DFT results

Formula & Symmetry & System & Method & Remark & Result & observed \\
\hline
Mg$_{2}$SnSiN$_{4}$ & I$\bar{4}$ & - & PBEsol & - & density 4.274 g/cm³; mean distance to the nearest neighbour 1.885 Å; lattice constant a 4.713 Å; lattice constant c 8.796 Å; mean distance from the Mg site to its 4 nearest neighbours 2.096 Å & - \\
FeO$_{2}$ & P4$_{2}$nm & ε_[100] = +1.6%, uniaxial & mTASK & - & magnetic moment 0.0 μB/atom & - \\
Sn3Si6C & Imm2 & +2% biaxial strain in the (001) plane & TASK & - & density of states within about 0.2 eV of the Fermi level 0.136 states/eV per atom & - \\
AlTaGe & P4/nmm & cell parameters taken from MgTaGe & r²SCAN+SOC & - & calculated band gap 0.0 eV & - \\
HfZrTiN$_{3}$ & P6$_{3}$mc & - & PET-OMat-S (machine-learned potential) & - & bulk modulus 235 GPa & - \\
MgBeGe2AsP3 & P1 & - & PBEsol & doubtful & mean electronic relative permittivity 11.34; long-wavelength refractive index (mean over directions) 3.368 & - \\
ordered Sn$_{0.5}$Si$_{0.5}$O$_{2}$ & P$\bar{4}$2$_{1}$m & - & evGW@r²SCAN & - & calculated smallest direct gap 5.143 eV & - \\
Ba$_{2}$ScAuO$_{4}$ & P4/mmm & - & MACE-MPA-0 (machine-learned potential) & - & shear modulus (Hill average) 32.45 GPa; Young's modulus (Hill average) 86.44 GPa; elastic constant C11 155.4 GPa; elastic constant C12 48.49 GPa; elastic constant C13 42.23 GPa; elastic constant C33 198.0 GPa & - \\
CdAlSiN$_{3}$ & P2$_{1}$ & - & PBEsol & - & formation energy -0.9 eV/atom & - \\
Al$_{6}$NP$_{4}$As & P3m1 & - & r²SCAN & - & lowest optical phonon at the zone centre (negative if imaginary) 58.58 cm⁻¹ & - \\
ordered Ga$_{0.25}$Al$_{0.75}$N & P$\bar{4}$3m & (001) in-plane biaxial strain of +0.75% & r²SCAN & - & energy relative to the unstrained cell 1.061 meV/atom; mean in-plane stress, positive in tension 2.100 GPa & - \\
Au$_{3}$VS$_{3}$Se & R3m & - & PBEsol & doubtful & mean electronic relative permittivity 9.447; long-wavelength refractive index (mean over directions) 3.074 & - \\
Rb$_{2}$AsF$_{5}$ & I4mm & - & HSE06 & - & lowest optical phonon at the zone centre (negative if imaginary) 54.02 cm⁻¹ & - \\
LaNiGe$_{2}$ & R$\bar{3}$m & - & SG4 & - & density of states within about 0.2 eV of the Fermi level 0.365 states/eV per atom; mean Fermi velocity 5.380 10⁵ m/s; Drude plasma energy (mean over directions) 3.913 eV; Drude plasma energy (in the basal plane) 3.948 eV; Drude plasma energy (along c) 3.841 eV; resistivity times mean free path, ρλ (mean over directions) 19.03 10⁻¹⁶ Ω m² & - \\
In$_{3}$P$_{2}$Sb & Imm2 & - & r²SCAN & without LO-TO splitting & highest zone-center phonon 319 cm-1 & In3P2Sb (alloy, F-43m): highest zone-centre phonon = 295 cm⁻¹ (film, room-temperature Raman scattering) \\
Cs$_{3}$KAu$_{2}$P$_{2}$ & Pm & - & r²SCAN+D3(BJ)-ATM & - & volume 33 Å³/atom & - \\